Simulation summary

Compound & Space group & Case & Method & Remark & Result & experiment \\
\hline
TaTiW$_2$ & P2/m, no. 10 & - & SG4 & - & average DOS within approximately ±0.2 eV of the Fermi level 1.116 states/eV per atom; mean Fermi speed 3.904 10⁵ m/s & - \\
YPdCd4 & F-43m & on the lattice of YPdAu4 & PBEsol & - & average DOS within approximately ±0.2 eV of the Fermi level 0.671 states/eV per atom; orientationally averaged unscreened plasma frequency 3.546 eV; (ρλ)_avg over directions 15.63 10⁻¹⁶ Ω m² & - \\
Li$_2$Ga & Cmcm, no. 63 & - & r²SCAN & - & average DOS within approximately ±0.2 eV of the Fermi level 0.213 states/eV per atom & - \\
Ge$_3$C & P3m1, no. 156 & - & optB88-vdW & - & average DOS within approximately ±0.2 eV of the Fermi level 0.189 states/eV per atom; mean Fermi speed 4.432 10⁵ m/s & - \\
Au3Zn & P-6m2 & - & rSCAN & - & average DOS within approximately ±0.2 eV of the Fermi level 0.293 states/eV per atom; mean Fermi speed 10.18 10⁵ m/s & - \\
Ba$_6$PtAg & Amm2, no. 38 & - & PBEsol & - & average DOS within approximately ±0.2 eV of the Fermi level 1.048 states/eV per atom & - \\
Ca2AuMg & P4/mmm & - & HSE06 & - & average DOS within approximately ±0.2 eV of the Fermi level 0.695 states/eV per atom; mean Fermi speed 5.572 10⁵ m/s; G$_{VRH}$ 16.69 GPa; VRH Young's modulus 43.12 GPa; second-order elastic constant C$_{11}$ 51.48 GPa; second-order elastic constant C$_{12}$ 20.91 GPa & - \\
CdRhF$_6$ & R$\bar{3}$, no. 148 & at the lattice parameters of HgRhF$_6$ & vdW-DF-C09 & - & average DOS within approximately ±0.2 eV of the Fermi level 0.851 states/eV per atom; DOS spin polarization near E$_F$ -95.16 %; maximum site-projected spin moment 0.637 μB & - \\
In$_4$PN$_2$Sb & Pm, no. 6 & - & r²SCAN+SOC & - & average DOS within approximately ±0.2 eV of the Fermi level 0.133 states/eV per atom & - \\
BaLaAg2Sn2 & P-3m1 & - & PBEsol & - & average DOS within approximately ±0.2 eV of the Fermi level 0.407 states/eV per atom; G$_{VRH}$ 28.84 GPa; VRH Young's modulus 72.49 GPa; second-order elastic constant C$_{11}$ 115.2 GPa; second-order elastic constant C$_{12}$ 29.93 GPa; second-order elastic constant C$_{13}$ 30.87 GPa & - \\
titanium monoselenide & P6$_3$/mmc, no. 194 & - & HISS & - & average DOS within approximately ±0.2 eV of the Fermi level 0.339 states/eV per atom; mean Fermi speed 2.896 10⁵ m/s & - \\
LaMo$_2$B$_2$N & I4/mmm, no. 139 & - & LDA & - & average DOS within approximately ±0.2 eV of the Fermi level 0.350 states/eV per atom & - \\
IrNi$_5$ & Cmmm, no. 65 & (010) plane strained biaxially by -0.75% & PBEsol & - & average DOS within approximately ±0.2 eV of the Fermi level 1.695 states/eV per atom; DOS spin polarization near E$_F$ -32.09 %; maximum site-projected spin moment 0.593 μB; E(ε) − E(0) 1.264 meV/atom; ⟨σ$_∥$⟩ (tension positive) -2.417 GPa & - \\
niobium monoxide & Pm$\bar{3}$m, no. 221 & +1% [111] uniaxial strain, lateral dimensions fixed & LDA & - & average DOS within approximately ±0.2 eV of the Fermi level 0.395 states/eV per atom; E(ε) − E(0) 1.716 meV/atom; tension-positive uniaxial stress 4.382 GPa & - \\
TiCu$_3$ & Fm$\bar{3}$m, no. 225 & at the lattice parameters of VCu$_3$ & HSE06 & - & average DOS within approximately ±0.2 eV of the Fermi level 0.583 states/eV per atom; mean Fermi speed 4.201 10⁵ m/s & - \\
ordered AuBr$_{1.5}$Cl$_{0.5}$ & Pm, no. 6 & P = 8 GPa & HSE06+D3(BJ) & doubtful: the run may have ended in a false, metastable or unconverged electronic or spin state & average DOS within approximately ±0.2 eV of the Fermi level 0.356 states/eV per atom & - \\
TaVNbRu & P4mm, no. 99 & at the lattice parameters of TaVMoRu & HSEsol & - & average DOS within approximately ±0.2 eV of the Fermi level 0.414 states/eV per atom; mean Fermi speed 5.708 10⁵ m/s & - \\
SrRuO3 & I4/mcm & -1% uniaxial strain along [001] & mBEEF & - & average DOS within approximately ±0.2 eV of the Fermi level 0.248 states/eV per atom; DOS spin polarization near E$_F$ -95.62 %; maximum site-projected spin moment 1.404 μB; E(ε) − E(0) 0.988 meV/atom; tension-positive uniaxial stress -2.430 GPa & unstrained SrRuO3 (perovskite, Pnma): ordered moment 1.4 μB (for Ru, neutron diffraction) \\
Cr4N & Cmmm & - & SCAN & - & average DOS within approximately ±0.2 eV of the Fermi level 1.105 states/eV per atom & - \\
V$_2$MoCr & F$\bar{4}$3m, no. 216 & (001) plane strained biaxially by -1.5% & HSE12s & - & average DOS within approximately ±0.2 eV of the Fermi level 0.722 states/eV per atom; mean Fermi speed 5.740 10⁵ m/s; E(ε) − E(0) 5.633 meV/atom; ⟨σ$_∥$⟩ (tension positive) -5.883 GPa & - \\
In$_4$NAs$_3$ & P3m1, no. 156 & at the lattice parameters of In$_4$NP$_3$ & r²SCAN & - & average DOS within approximately ±0.2 eV of the Fermi level 0.064 states/eV per atom & - \\
Ti2RhPtZn2 & P-6m2 & - & PBEsol & - & average DOS within approximately ±0.2 eV of the Fermi level 0.849 states/eV per atom; G$_{VRH}$ 51.23 GPa; VRH Young's modulus 140.2 GPa; second-order elastic constant C$_{11}$ 291.3 GPa; second-order elastic constant C$_{12}$ 172.7 GPa; second-order elastic constant C$_{13}$ 95.79 GPa & - \\
TaNb$_3$AsBi$_3$ & Pmm2, no. 25 & +2.4% [010] uniaxial strain, lateral dimensions fixed & optB86b-vdW & - & average DOS within approximately ±0.2 eV of the Fermi level 0.320 states/eV per atom & - \\
δ-Pd$_2$Al$_3$ & P$\bar{3}$m1, no. 164 & - & MVS & - & average DOS within approximately ±0.2 eV of the Fermi level 0.219 states/eV per atom & - \\
ordered Sn$_{0.25}$Ge$_{0.75}$ & R3m, no. 160 & (0001) plane strained biaxially by +0.5% & HSE06 & - & average DOS within approximately ±0.2 eV of the Fermi level 0.023 states/eV per atom & - \\
Ta$_3$WCo$_2$ & Fmm2, no. 42 & (001) plane strained biaxially by -0.75% & r²SCAN & - & average DOS within approximately ±0.2 eV of the Fermi level 0.818 states/eV per atom; E(ε) − E(0) 1.818 meV/atom; ⟨σ$_∥$⟩ (tension positive) -2.567 GPa & - \\
RuGa$_2$Al$_6$ & P$\bar{6}$2m, no. 189 & - & r²SCAN & - & average DOS within approximately ±0.2 eV of the Fermi level 0.244 states/eV per atom & - \\
L10 NiFe & P4/mmm, no. 123 & (110) plane strained biaxially by +1.5% & vdW-DF2 & - & average DOS within approximately ±0.2 eV of the Fermi level 0.707 states/eV per atom; DOS spin polarization near E$_F$ -49.33 %; maximum site-projected spin moment 2.659 μB; E(ε) − E(0) 2.609 meV/atom; ⟨σ$_∥$⟩ (tension positive) 2.237 GPa & unstrained NiFe (alloy, Fm-3m): ordered moment 2.6 μB (for Fe, neutron diffuse scattering) \\
InAg2Sb & R-3m & - & r²SCAN & - & average DOS within approximately ±0.2 eV of the Fermi level 0.352 states/eV per atom; mean Fermi speed 8.794 10⁵ m/s & - \\
TaNiGa & P$\bar{6}$2m, no. 189 & - & LDA & - & average DOS within approximately ±0.2 eV of the Fermi level 0.473 states/eV per atom & - \\
Ni$_6$Ge$_2$Si & P$\bar{6}$, no. 174 & - & PBEsol & - & average DOS within approximately ±0.2 eV of the Fermi level 0.372 states/eV per atom; G$_{VRH}$ 70.61 GPa; VRH Young's modulus 189.5 GPa; second-order elastic constant C$_{11}$ 324.8 GPa; second-order elastic constant C$_{12}$ 167.0 GPa; second-order elastic constant C$_{13}$ 170.8 GPa & - \\
Nb$_3$W$_2$Al & P4/mmm, no. 123 & - & LDA & - & average DOS within approximately ±0.2 eV of the Fermi level 0.601 states/eV per atom & - \\